As measured, Ti3Al (P63/mmc) has a Debye temperature of 495 K (polycrystal, calorimetric, specific heat). At the PET-OMAD-S (machine-learned potential) level, L12 Ti₃Al shows a ΘD (elastic) of 421.2 K.

According to r2SCAN, Ra₂LuBiO₆ (space group Fm3̄m) has a bulk elastic modulus of 130 GPa.

At the r2SCAN level, In₂Ga₄AlP₇ (space group Imm2) (+1% uniaxial strain along [100]) shows a min. optical phonon freq. at Γ (imag. as negative) of 53.70 cm-1, a direction-averaged optical dielectric constant of 9.207 and a long-wavelength index of refraction (isotropic average) of 3.034.

According to PBEsol, ScNi₂P₂ (space group P3̄m1) (remark: doubtful: the average over energy may be far from the value at the Fermi level itself, and can even change the other way) has a density of states within about 0.2 eV of the Fermi energy of 0.770 states/eV per atom.

At the r2SCAN+SOC level, MoSi2 (space group P4/mmm) (on the lattice of MoAl2) shows a calculated VBM–CBM gap of 0.00 eV.

According to r2SCAN, CaPtLi₂ (space group P4/mmm) (on the lattice of CaPtAu2) has a calculated VBM–CBM gap of 0.00 eV.

At the PET-OMat-S (machine-learned potential) level, Sc3Ti3W2Zn4 (space group I4/mmm) (remark: doubtful: the cell and its end members may not have kept one structure) shows a mixing energy relative to Ti₃WZn₂ and Sc₃WZn₂ in the P4/mmm structure of 23.66 meV per atom.

At the HSE06 level, RuCu4Al5 (space group P4/m) shows a calculated VBM–CBM gap of 0.00 eV.

According to SCAN+rVV10, ordered Sc₀.₂₅Ga₀.₂₅Al₀.₅N (space group P4̄2m) (+1.5% biaxial strain in the (001) plane) has an energy relative to the unstrained structure of 3.257 meV per atom and a half-trace of the in-plane stress tensor (compression negative) of 2.871 GPa.

According to SOGGA, ordered Mo₀.₅W₀.₅O₂ (space group P4/mmm) (remark: doubtful: a missing or small moment may come from starting with too little spin, or none) has a mean atomic volume of 9.7 Å^3/atom.

At the LDA level, Sc2PBi (space group P63/mmc) (at 1.5 GPa) shows a mean atomic volume of 20.6 Å^3/atom.

According to HISS, HfPd₂ (space group P6/mmm) has a mean atomic volume of 17.1 Å^3/atom.

At the AM05 level, ScZr₂N₃ (space group P3̄m1) shows a density of states within about 0.2 eV of the Fermi energy of 0.261 states/eV per atom.

According to HSE06, MnAu₅ (space group P6̄2m) has a density of states within about 0.2 eV of the Fermi energy of 0.263 states/eV per atom, a spin polarisation in the vicinity of the Fermi level of -12.07 % and a maximum spin magnetic moment on a single atom of 4.616 Bohr magnetons.

At the HSE06 level, Ba₂HfSe₄ (space group I4/mmm) shows a calculated minimum direct band gap of 1.365 eV.

Measurements on V2CGe (MAX phase, P63/mmc) at ambient pressure find a band gap of 0 eV (a metal, no gap). According to WC, MAX-phase V₂CGe (at 9 GPa) has a calculated VBM–CBM gap of 0.00 eV.

According to r2SCAN, Nb2Pt (space group I4/mcm) (at 12 GPa) has a min. optical phonon freq. at Γ (imag. as negative) of 88.96 cm-1.

At the vdW-DF-cx level, Nb4C2SeSTe2 (space group Cm) (+1.5% biaxial strain in the (100) plane, other dimensions held) shows a density of states within about 0.2 eV of the Fermi energy of 0.195 states/eV per atom.

According to rVV10, ordered In₂Se₂.₅S₀.₅ (space group Cm) (+2.4% uniaxial strain along [010], other dimensions held) has an energy relative to the unstrained structure of 3.893 meV per atom and a uniaxial stress (tension positive) of 1.901 GPa.

At the PBEsol level, Y4AgZn (space group P4/mmm) shows a density of states within about 0.2 eV of the Fermi energy of 1.418 states/eV per atom, a polycrystalline shear modulus in the Voigt-Reuss-Hill approximation of 28.96 GPa, a VRH-averaged elastic modulus E of 73.90 GPa, an elastic constant C11 of 82.11 GPa, an elastic constant C12 of 41.85 GPa and an elastic constant C13 of 41.37 GPa.

According to B3PW91, AlBN₂ (space group P4̄m2) (at 7.5 GPa) has a calculated VBM–CBM gap of 4.33 eV.

At the PET-OMAD-S (machine-learned potential) level, CdSnAsSb (space group I2₁2₁2₁) shows an E_f of -0.03 eV per atom.

At the PET-OMat-S (machine-learned potential) level, InBr₂I (space group P6₃/mmc) shows an E_f of -0.54 eV per atom.

At the PBEsol level, BaAuIn2Si (space group I4mm) (remark: without LO-TO splitting) shows a highest phonon wavenumber at q = 0 (without LO–TO splitting) of 303 cm-1.